Computed values

HISS run on FrAuSe (Cmcm) finished: calculated E_gap = 2.7 eV
SevenNet-0 (machine-learned potential) run on NiCrF6 (R-3) (remark: not the ground state; without LO-TO splitting) finished: highest phonon wavenumber at q = 0 (without LO–TO splitting) = 487 cm^-1
MS1 run on BaPt2In (R-3m) finished: average volume per atom = 26 Å^3/atom
HSE06 run on BaSr2Tl4O9 (R32) finished: calculated E_gap = 1.1 eV
PBEsol run on Zr3Al (Pmmn), on the lattice of Zr3Sn finished: electron-phonon coupling constant λ = 0.664, electronic MFP λ_e (T = 300 K) = 1.852 nm
HSE06 run on Ti4TaC4 (I4/m) finished: calculated E_gap = 0.0 eV
DSH run on BaCd2P2 (P-3m1) finished: calculated E_gap = 1.3 eV [measured: band gap = 1.46 eV (powder, photoluminescence)]
PBEsol run on La3YSb4 (Cmmm) finished: average volume per atom = 32 Å^3/atom
r²SCAN run on B20 nickel monosilicide (P213), +1.2% uniaxial strain along [001] (remark: without LO-TO splitting) finished: highest phonon wavenumber at q = 0 (without LO–TO splitting) = 390 cm^-1 [measured: NiSi (Pnma): highest zone-centre phonon = 398 cm⁻¹ (film, Raman scattering at room temperature)]
PBEsol run on Be2Zn2TeSe3 (Pm) finished: harmonic average of the effective mass of holes over crystal directions = 0.324 m0, isotropic shear modulus μ (Hill approximation) = 35.62 GPa, aggregate Young's modulus Y (VRH) = 90.56 GPa, highest Γ-point phonon frequency of the simulation cell = 501.3 cm^-1, mixing enthalpy with respect to Pmc21 BeZnTe2 and Pmc21 BeZnSe2 = 31.17 meV/atom, Poisson's ratio (Hill) = 0.271
LDA+SOC run on NiAs-type magnesium telluride finished: average volume per atom = 25 Å^3/atom [measured: MgTe (P63mc): volume = 32.42 Å³/atom (diffraction)]
B3LYP run on CaCrO4 (I41/amd) finished: calculated E_gap = 3.9 eV
HSE06 run on Ba2GaSbO6 (Fm-3m) (remark: doubtful: it includes the strain energy of another functional's geometry) finished: formation energy = -2.3 eV/atom
PBEsol run on CsKTl2Pb2 (P4mm) finished: bulk modulus B_0 = 14 GPa
optB86b-vdW run on MgPb3S3Se (R3m) finished: formation energy = -0.8 eV/atom
SCAN+rVV10 run on Cs2Ga2BiAsO (Cm) finished: formation energy = -0.8 eV/atom
r2SCAN+D4 run on In2GaAlSb4 (Amm2) (remark: doubtful: the gap is so narrow that the bands may be inverted) finished: m_e* = 0.03 m0
r²SCAN run on LiMgPdSn-type VFeCoSi, on the lattice of VFeCoGa finished: net magnetic moment μ = 0.5 μB per atom [measured: VFeCoSi (alloy, Fm-3m): saturation moment per atom = 0.525 μB (film, 10 K, saturation magnetisation)]
HSE06 run on ordered Ba0.5Ca1.5Ag (P4mm) finished: calculated E_gap = 0.0 eV
MACE-MPA-0 (machine-learned potential) run on InAl3N2P2 (P3m1) finished: formation energy = -0.5 eV/atom
EAM (force field) run on A15 Ta3Au, +1% biaxial strain in the (001) plane (remark: without LO-TO splitting) finished: highest phonon wavenumber at q = 0 (without LO–TO splitting) = 202 cm^-1
PBEsol run on Sn2Ge4Si3C3 (Cm) finished: empirically estimated Vickers hardness = 7.223 GPa, polycrystalline longitudinal sound velocity = 5.588 km s⁻¹, polycrystalline shear wave velocity = 3.078 km s⁻¹, elastic-constant Debye temperature T_D = 391.4 K
optPBE-vdW run on Pt2CuAl (P4/mmm) finished: average DOS within approximately ±0.2 eV of the Fermi level = 0.200 states/eV per atom, ⟨v_F⟩ = 5.761 10⁵ m/s
HSE06+D3 run on PNO2F6 (Cmmm) (remark: without LO-TO splitting) finished: highest phonon wavenumber at q = 0 (without LO–TO splitting) = 2604 cm^-1